Relaxed structures from a DFT study of interstitial Cu in InAs (F-43m)

They can include metastable forms and reference structures, such as a clean host or a free molecule. Learned potentials proposed many of the starting structures, and made any amorphous part.

A periodic cell (As27CuIn27, net moment 1 μB), relaxed in HSE06 with forces of up to 0.10 eV/Å left:
55
Lattice="9.1235 0 -9.1235 0 9.1235 -9.1235 9.1235 9.1235 0" pbc="T T T"
As 10.645 10.601 -16.788
As 13.684 13.661 -16.756
As 16.748 16.7 -16.762
As 10.643 7.589 -13.706
As 7.588 10.619 -13.716
As 13.69 10.614 -13.714
As 10.615 13.632 -13.73
As 16.733 13.663 -13.7
As 13.696 16.695 -13.715
Cu 12.238 15.068 -12.265
In 6.106 6.064 -12.171
In 9.118 9.115 -12.196
In 12.164 12.108 -12.184
In 12.184 18.216 -12.196
As 10.65 4.551 -10.668
As 7.606 7.597 -10.657
As 13.689 7.591 -10.661
As 4.562 10.619 -10.671
As 10.632 10.617 -10.653
As 16.76 10.61 -10.67
As 7.59 13.656 -10.66
As 10.693 16.644 -10.707
As 13.703 13.641 -10.642
In 9.137 18.172 -9.179
In 3.06 6.046 -9.106
In 9.13 6.071 -9.148
In 6.085 9.119 -9.138
In 12.178 9.117 -9.136
In 15.246 12.09 -9.131
In 9.124 12.155 -9.137
As 7.602 4.555 -7.632
As 4.57 7.591 -7.618
As 10.639 7.596 -7.626
As 7.601 10.635 -7.614
As 13.69 10.628 -7.61
As 10.643 13.659 -7.607
In 9.101 2.966 -6.157
In 6.083 6.065 -6.097
In 12.154 6.059 -6.128
In 3.031 9.113 -6.111
In 9.128 9.117 -6.097
In 15.235 9.087 -6.147
In 12.17 12.146 -6.091
In 6.079 12.16 -6.096
In 9.121 15.194 -6.099
As 4.561 4.549 -4.578
As 7.6 7.59 -4.587
As 10.655 10.618 -4.574
In 6.08 3.021 -3.067
In 9.087 6.044 -3.075
In 3.046 6.081 -3.059
In 6.09 9.115 -3.052
In 9.136 12.149 -3.06
In 3.042 3.022 -0.029
In 6.085 6.074 -0.014

A periodic cell (As27CuIn27, charge +1), relaxed in DD-RSH-CAM with forces of up to 0.14 eV/Å left:
55
Lattice="9.1235 0 -9.1235 0 9.1235 -9.1235 9.1235 9.1235 0" pbc="T T T"
As 10.657 10.609 -16.756
As 13.677 13.661 -16.762
As 16.738 16.684 -16.759
In 15.176 12.172 -15.196
As 10.642 7.58 -13.698
As 7.599 10.627 -13.693
As 13.682 10.605 -13.699
As 10.62 13.653 -13.708
As 16.741 13.664 -13.701
As 13.695 16.728 -13.718
Cu 12.625 14.736 -12.652
In 9.127 9.101 -12.193
In 6.205 6.101 -12.149
In 12.131 12.024 -12.146
As 10.642 4.543 -10.665
As 13.678 7.578 -10.66
As 4.561 10.629 -10.665
As 16.736 10.61 -10.676
As 7.594 13.662 -10.662
As 10.648 16.702 -10.668
As 7.621 7.634 -10.61
As 10.596 10.605 -10.614
As 13.691 13.655 -10.641
In 9.127 6.051 -9.149
In 6.06 9.137 -9.111
In 12.174 9.1 -9.144
In 15.252 12.106 -9.121
In 9.095 12.167 -9.111
In 12.158 15.195 -9.117
In 9.125 18.222 -9.144
As 7.597 4.559 -7.615
As 4.561 7.585 -7.614
As 10.589 7.632 -7.641
As 13.674 10.627 -7.618
As 7.572 10.655 -7.592
As 10.645 13.663 -7.615
In 12.126 6.099 -6.226
In 9.104 2.981 -6.146
In 6.07 6.071 -6.088
In 3.035 9.092 -6.095
In 9.091 9.137 -6.079
In 15.255 9.123 -6.149
In 12.165 12.156 -6.091
In 9.134 15.186 -6.097
As 4.558 4.546 -4.576
As 7.595 7.585 -4.58
As 10.645 10.631 -4.583
In 6.071 3.031 -3.058
In 3.038 6.064 -3.056
In 9.097 6.07 -3.051
In 6.077 9.091 -3.051
In 12.158 9.126 -3.056
In 9.132 12.144 -3.057
In 3.035 3.019 -0.033
In 6.075 6.059 -0.028

A periodic cell (As27CuIn27, net moment 1 μB), relaxed in DD-RSH-CAM:
55
Lattice="9.1235 0 -9.1235 0 9.1235 -9.1235 9.1235 9.1235 0" pbc="T T T"
In 15.218 15.215 -18.239
As 10.64 10.646 -16.745
As 13.695 13.664 -16.745
As 16.728 16.727 -16.721
In 9.124 6.098 -15.205
In 12.151 9.141 -15.209
As 10.645 7.612 -13.684
As 7.583 10.644 -13.695
As 13.702 10.632 -13.693
As 10.633 13.661 -13.7
As 16.749 13.674 -13.69
As 13.69 16.697 -13.69
In 6.134 6.082 -12.167
In 12.17 6.105 -12.157
In 9.117 9.141 -12.181
In 12.168 12.114 -12.164
Cu 12.144 15.217 -12.155
In 12.169 18.224 -12.162
In 15.222 9.136 -12.144
As 10.653 4.569 -10.65
As 4.56 10.631 -10.653
As 7.614 7.617 -10.641
As 13.695 7.61 -10.635
As 10.637 10.632 -10.633
As 16.736 10.664 -10.64
As 7.59 13.667 -10.637
As 13.682 13.697 -10.649
As 10.636 16.708 -10.634
In 6.085 3.031 -9.117
In 3.041 6.088 -9.074
In 9.133 6.087 -9.131
In 6.086 9.132 -9.123
In 12.183 9.135 -9.111
In 18.21 9.122 -9.112
In 9.129 12.171 -9.117
As 7.594 4.59 -7.611
As 4.569 7.62 -7.591
As 10.645 7.608 -7.609
As 7.611 10.641 -7.599
As 13.684 10.661 -7.592
As 10.641 13.679 -7.584
In 3.042 3.042 -6.066
In 9.091 3.017 -6.117
In 6.077 6.089 -6.071
In 12.167 6.065 -6.128
In 9.133 9.124 -6.076
In 15.207 9.117 -6.113
In 6.092 12.169 -6.081
As 4.556 4.572 -4.553
As 7.6 7.611 -4.561
As 10.656 10.629 -4.552
In 0.018 3.037 -3.04
In 6.074 3.038 -3.047
In 9.085 6.069 -3.041
In 3.04 3.034 -0.015

A periodic cell (As27CuIn27, charge -1, net moment 2 μB), relaxed in DD-RSH-CAM with forces of up to 0.16 eV/Å left:
55
Lattice="9.1235 0 -9.1235 0 9.1235 -9.1235 9.1235 9.1235 0" pbc="T T T"
In 12.229 12.228 -18.234
As 10.697 10.695 -16.73
As 13.758 13.752 -16.744
As 16.772 16.78 -16.749
In 12.21 9.176 -15.196
In 9.194 12.208 -15.181
As 16.814 13.701 -13.757
As 10.675 7.633 -13.697
As 7.64 10.672 -13.691
As 13.691 16.845 -13.726
As 13.676 10.714 -13.637
As 10.729 13.658 -13.606
Cu 13.321 13.309 -13.544
In 15.077 15.084 -12.341
In 12.195 6.118 -12.166
In 9.008 8.999 -12.193
In 15.246 9.189 -12.171
In 6.121 12.19 -12.16
In 9.187 15.235 -12.161
In 11.905 11.86 -11.914
As 7.47 7.452 -10.723
As 13.718 7.654 -10.661
As 16.768 10.71 -10.65
As 13.579 13.603 -10.679
As 7.648 13.719 -10.659
As 10.679 4.593 -10.641
As 4.597 10.676 -10.634
As 10.686 16.784 -10.643
As 10.408 10.407 -10.453
In 6.07 3.082 -9.15
In 9.088 6.079 -9.159
In 6.079 9.066 -9.17
In 9.167 0.065 -9.131
In 12.18 9.058 -9.059
In 9.047 12.171 -9.064
In 12.175 15.205 -9.145
As 7.616 4.552 -7.592
As 4.559 7.599 -7.598
As 10.61 7.556 -7.59
As 7.58 10.574 -7.614
As 13.688 10.666 -7.626
As 10.66 13.688 -7.631
In 6.121 0.068 -6.116
In 3.06 3.068 -6.093
In 0.063 6.12 -6.126
In 6.114 6.107 -6.078
In 12.207 6.129 -6.093
In 9.139 9.127 -6.078
In 6.14 12.164 -6.126
As 4.588 4.579 -4.562
As 10.66 10.671 -4.581
As 7.629 7.617 -4.54
In 0.043 3.093 -3.067
In 3.067 0.073 -3.047
In 6.133 6.133 -0.045

A periodic cell (As27CuIn27, charge -1), relaxed in DD-RSH-CAM with forces of up to 0.15 eV/Å left:
55
Lattice="9.1235 0 -9.1235 0 9.1235 -9.1235 9.1235 9.1235 0" pbc="T T T"
As 13.764 13.728 -16.805
As 10.679 10.694 -16.734
As 16.769 16.761 -16.739
In 12.2 9.185 -15.192
In 9.173 12.212 -15.19
In 15.258 12.231 -15.215
In 12.297 15.206 -15.163
As 16.89 13.69 -13.772
As 10.671 7.657 -13.687
As 7.639 10.68 -13.69
As 13.701 16.884 -13.72
As 13.665 10.705 -13.634
Cu 13.356 13.34 -13.585
As 10.689 13.654 -13.613
In 15.021 14.999 -12.447
In 12.176 6.12 -12.164
In 8.988 9.004 -12.185
In 15.228 9.177 -12.164
In 9.169 15.234 -12.153
In 11.961 11.974 -11.894
As 7.423 7.42 -10.776
As 13.701 7.648 -10.651
As 7.646 13.692 -10.665
As 10.66 4.603 -10.636
As 4.587 10.674 -10.634
As 16.753 10.701 -10.649
As 13.601 13.635 -10.613
As 10.679 16.763 -10.632
As 10.456 10.428 -10.504
In 9.072 6.115 -9.172
In 6.09 9.065 -9.193
In 9.15 0.054 -9.131
In 6.071 3.076 -9.128
In 12.206 3.096 -9.131
In 3.052 6.09 -9.102
In 9.07 12.159 -9.06
In 12.171 9.053 -9.036
As 7.618 4.575 -7.6
As 10.636 7.511 -7.557
As 4.567 7.631 -7.594
As 7.562 10.578 -7.601
As 13.689 10.658 -7.625
As 10.674 13.67 -7.621
In 6.124 0.083 -6.114
In 3.064 3.046 -6.077
In 0.105 6.124 -6.128
In 6.104 6.113 -6.084
In 9.151 9.117 -6.083
As 4.573 4.588 -4.564
As 10.657 10.651 -4.57
As 7.621 7.622 -4.543
In 0.054 3.074 -3.058
In 3.059 0.068 -3.037
In 6.097 3.06 -3.049
In 6.147 6.133 -0.061

A periodic cell (As27CuIn27, net moment 1 μB), relaxed in DD-RSH-CAM with forces of up to 0.12 eV/Å left:
55
Lattice="9.1235 0 -9.1235 0 9.1235 -9.1235 9.1235 9.1235 0" pbc="T T T"
As 10.645 10.597 -16.792
As 13.681 13.657 -16.758
As 16.75 16.696 -16.765
As 10.642 7.59 -13.705
As 7.591 10.621 -13.719
As 13.689 10.613 -13.712
As 10.62 13.623 -13.732
As 16.734 13.663 -13.698
As 13.707 16.698 -13.727
In 9.117 9.117 -12.194
In 12.165 12.107 -12.18
Cu 12.207 15.114 -12.231
In 15.228 15.188 -12.174
In 12.189 18.22 -12.203
As 10.649 4.552 -10.668
As 7.605 7.598 -10.658
As 13.689 7.59 -10.66
As 4.562 10.619 -10.673
As 10.632 10.616 -10.651
As 16.761 10.609 -10.672
As 7.589 13.652 -10.659
As 10.693 16.642 -10.707
As 13.706 13.637 -10.644
In 9.137 18.168 -9.183
In 3.063 6.043 -9.098
In 9.129 6.073 -9.149
In 6.086 9.12 -9.139
In 12.177 9.115 -9.134
In 15.249 12.09 -9.133
In 9.125 12.153 -9.134
As 7.602 4.556 -7.633
As 4.571 7.592 -7.617
As 10.639 7.593 -7.625
As 7.601 10.634 -7.612
As 13.69 10.63 -7.612
As 10.643 13.659 -7.604
In 9.103 2.967 -6.162
In 15.242 9.093 -6.154
In 6.083 6.064 -6.097
In 12.156 6.057 -6.128
In 3.03 9.113 -6.11
In 9.129 9.115 -6.097
In 12.171 12.145 -6.09
In 6.078 12.161 -6.093
In 9.121 15.195 -6.096
As 4.56 4.549 -4.578
As 7.6 7.588 -4.588
As 10.655 10.618 -4.574
In 6.079 3.02 -3.07
In 9.081 6.038 -3.078
In 3.046 6.081 -3.059
In 6.09 9.113 -3.051
In 9.137 12.148 -3.06
In 3.04 3.021 -0.033
In 6.083 6.071 -0.014
